When CoCuSn2 (space group P-3m1) (ε_biax = -2.4% in the (11-20) plane) is calculated with PET-OMat-S (machine-learned potential), the mean atomic volume is 17.7 Å³ per atom.
When BaK2S2 (space group P-3m1) is calculated with PET-OMAD-S+D3(BJ) (machine-learned potential), the mean atomic volume is 30.2 Å³ per atom.
When TaNb2C3 (space group I4/mmm) is calculated with PBEsol, the mean atomic volume is 11.0 Å³ per atom.
We ran SCAN on CuAu-ordered GaAlN2 (ε_biax = +2% in the (001) plane) and found that its mean atomic volume is 11.2 Å³ per atom.
We ran PBE+U on MgEu2CdP3 (space group C2/m) and found that its mean atomic volume is 23.9 Å³ per atom.
We ran SevenNet-l3i5 (machine-learned potential) on InCuAl2O4 (space group P-6m2) and found that its mean atomic volume is 11.3 Å³ per atom.
As measured, Sb2S3 (Pnma) has a volume of 24.30 Å³/atom (diffraction). When Sb2S3 (space group R-3m) is calculated with SevenNet-0+D3(BJ) (machine-learned potential), the mean atomic volume is 23.6 Å³ per atom.
When MnSnO4 (space group Cmmm) is calculated with PBE+U, the mean atomic volume is 11.2 Å³ per atom.